Computed values

* Ge2As2Te5 (P-3m1), +2.4% biaxial strain in the (0001) plane: rVV10 cell length a 4.328 angstrom, length of lattice vector c 16.49 angstrom, density ρ 5.791 g/cm^3, mean nearest-neighbour distance 2.991 angstrom, minimum first-shell coordination distance d_min of As 2.922 angstrom, longest As bond length in the first coordination shell 3.118 angstrom; vs measured: unstrained Ge2As2Te5 (trigonal, P-3m1): a = 4.084, c = 17.01 Å, density = 6.3 g/cm³ (X-ray density)
* AlGaN2 (P4/mmm), -0.5% uniaxial strain along [110]: PBEsol cell length a 2.922 angstrom, length of lattice vector c 4.149 angstrom, density ρ 5.845 g/cm^3, mean nearest-neighbour distance 2.060 angstrom, minimum first-shell coordination distance d_min of Al 2.060 angstrom, longest Al bond length in the first coordination shell 2.075 angstrom
* Ge5Si9 (R3m), -3% biaxial strain in the (0001) plane: PBEsol cell length a 3.778 angstrom, length of lattice vector c 67.68 angstrom, density ρ 3.667 g/cm^3, mean nearest-neighbour distance 2.340 angstrom, minimum first-shell coordination distance d_min of Ge 2.344 angstrom, longest Ge bond length in the first coordination shell 2.393 angstrom
* EuZn2Ge2 (P4/nmm): PBEsol cell length a 4.259 angstrom, length of lattice vector c 10.41 angstrom, density ρ 7.528 g/cm^3, mean nearest-neighbour distance 2.629 angstrom, minimum first-shell coordination distance d_min of Eu 3.238 angstrom, longest Eu bond length in the first coordination shell 3.364 angstrom; vs measured: a = 4.309, c = 10.793 Å (single crystal, single-crystal X-ray diffraction)
* ZrTi3O8 (C222), -1.5% biaxial strain in the (010) plane: PBE cell length a 5.362 angstrom, lattice constant b 10.25 angstrom, length of lattice vector c 5.370 angstrom, density ρ 4.082 g/cm^3, mean nearest-neighbour distance 1.934 angstrom, minimum first-shell coordination distance d_min of Zr 2.044 angstrom
* Ge2STe (Pm), +0.8% biaxial strain in the (100) plane: PBE cell length a 4.356 angstrom, lattice constant b 4.036 angstrom, length of lattice vector c 6.068 angstrom, density ρ 4.779 g/cm^3, mean nearest-neighbour distance 2.562 angstrom, minimum first-shell coordination distance d_min of Te 2.844 angstrom
* InGa3As2Sb2 (Amm2), +3% biaxial strain in the (010) plane: r2SCAN cell length a 4.367 angstrom, lattice constant b 8.392 angstrom, length of lattice vector c 12.41 angstrom, density ρ 5.238 g/cm^3, mean nearest-neighbour distance 2.589 angstrom, minimum first-shell coordination distance d_min of Sb 2.621 angstrom
* InSe, sheet: PBE cell length a 4.069 angstrom, mean nearest-neighbour distance 2.675 angstrom, distance between the outermost atomic planes 5.375 angstrom
* Fe6PbO8 (I4/mmm): PBE+U cell length a 6.846 angstrom, length of lattice vector c 9.659 angstrom
* BaSrRu2O6 (P4/mmm): PBE cell length a 4.010 angstrom, length of lattice vector c 8.012 angstrom, density ρ 6.741 g/cm^3, mean nearest-neighbour distance 2.160 angstrom, minimum first-shell coordination distance d_min of Sr 2.778 angstrom, longest Sr bond length in the first coordination shell 2.836 angstrom
* InGaPAs (Pmm2): PBEsol cell length a 4.051 angstrom, lattice constant b 4.078 angstrom, length of lattice vector c 5.801 angstrom, density ρ 5.033 g/cm^3, mean nearest-neighbour distance 2.450 angstrom
* Pb2ZrTiO6 (Amm2), +1% uniaxial strain along [100]: PBEsol cell length a 4.056 angstrom, lattice constant b 7.991 angstrom, length of lattice vector c 8.331 angstrom, density ρ 7.988 g/cm^3, mean nearest-neighbour distance 2.037 angstrom, minimum first-shell coordination distance d_min of Pb 2.433 angstrom